Calculated properties

| Formula | Space group | System | experiment | Functional | Volume per atom [Å3/atom] |
|---|---|---|---|---|---|
| CrNbGe | #189 | - | - | PBEsol | 14 |
| Ga₂BaGeS₆ | #1 | no spin | - | HSE06 | 24 |
| Ga₃Fe₂Mn | #12 | - | - | r²SCAN | 13 |
| CuKTe | #194 | - | volume = 28.57 Å³/atom (diffraction) | r²SCAN | 29 |
| NiSc₃Si₃ | #12 | - | - | r²SCAN | 17 |
| Al₃Mn | #139 | no spin | - | r²SCAN | 14 |
| Li2Ni2Si | R-3m | - | - | r²SCAN | 11 |
| SnIn₂S | #122 | - | - | HSE06 | 31 |
| GaCoMg | #63 | - | - | r²SCAN | 15 |
| IrCr₂B₂ | #58 | - | - | r²SCAN | 10 |
| FeCaSi₂O₆ | #15 | - | volume = 11.27 Å³/atom (diffraction) | HSE06 | 11 |
| In₂MgTe₂Se₂ | #5 | - | - | r²SCAN | 33 |